Calculated properties

Formula & Symmetry & Method & ⟨mh*⟩ (HSE06) [m_0] & experiment \\
\hline
chalcopyrite copper gallium sulfide & - & HSE06 with spin-orbit coupling where it matters, averaged at 300 K, over all directions & 0.82 & hole mass 0.69 m_e (single crystal, Hall-effect analysis) \\
gallium selenide (Ga₂Se₅) & C2/m, No. 12 & HSE06 with spin-orbit coupling where it matters, averaged at 300 K, over all directions & 0.49 & - \\
magnesium scandium oxide (MgSc₂O₄) & Cmce, No. 64 & HSE06 with spin-orbit coupling where it matters, averaged at 300 K, over all directions & 1.89 & - \\
orthorhombic SiP & Cmc21 & HSE06 with spin-orbit coupling where it matters, averaged at 300 K, over all directions & 1.17 & - \\
barium tetratitanate & Pmmn, No. 59 & HSE06 with spin-orbit coupling where it matters, averaged at 300 K, over all directions & 5.35 & - \\
Ga₅As₃S₃ & Pmm2, No. 25 & HSE06 with spin-orbit coupling where it matters, averaged at 300 K, over all directions & 0.29 & - \\
rubidium metaphosphate & P2₁/c, No. 14 & HSE06 with spin-orbit coupling where it matters, averaged at 300 K, over all directions & 12.34 & - \\